Formula, Symmetry, System, Method, Remark, Result, lab value
orthorhombic MgZnGeO4, I212121, +2.4% [010] uniaxial strain, MACE-MPA-0 (machine-learned potential), -, cell volume per atom 12.7 Å³/atom, -
SnGeSe2, -, "two-dimensional structure, uniaxial strain of +2% parallel to the shortest primitive vector, no Poisson relaxation", MACE-MPA-0 (machine-learned potential), without LO-TO splitting, highest Γ-point phonon frequency 217 cm-1, -
orthorhombic Hg4ZnTe5, Imm2, -, MACE-MPA-0+D3(BJ) (machine-learned potential), -, cell volume per atom 33.9 Å³/atom, -
hexagonal BN (boron nitride), P-6m2, initialized in the P-6m2 phase, r²SCAN+rVV10, -, cell volume per atom 8.7 Å³/atom, BN (F-43m): volume 5.91 Å³/atom (diffraction)